DFT results

Within r2SCAN+rVV10, rock-salt YN is found to have a theoretical Eg of 0.56 eV. When YN (Fm-3m) is measured, the band gap is 1.5 eV.
Within r²SCAN, SbAlO3 (P4mm) (lattice fixed to that of SbFeO3) is found to have a theoretical Eg of 1.44 eV.
Within PBE0@PBE, InGaN2 (P3m1) (-1.5% biaxial strain in the (11-20) plane) is found to have a theoretical Eg of 1.78 eV. As measured, In0.5Ga0.5N (alloy, wurtzite, P63mc) has a band gap of 1.75 eV (film, 295 K, optical absorption).
Li3VNi3O8 (R-3m) was studied in r2SCAN+rVV10, where its theoretical Eg equals 0.00 eV.
FeNiB2 (I-4m2) (+3.6% biaxial strain in the (100) plane) was studied in vdW-DF-C09, where its theoretical Eg equals 0.00 eV.
Within GW (G0W0@PBEsol), Cs2Li2TeSe3 (P3m1) (at 0.5 GPa) is found to have a theoretical Eg of 2.05 eV.
Tl4AgInH8 (Cmmm) was studied in r2SCAN+rVV10, where its theoretical Eg equals 0.00 eV.
SrCaTi2O6 (Fm-3m) was studied in PW91, where its theoretical Eg equals 1.82 eV.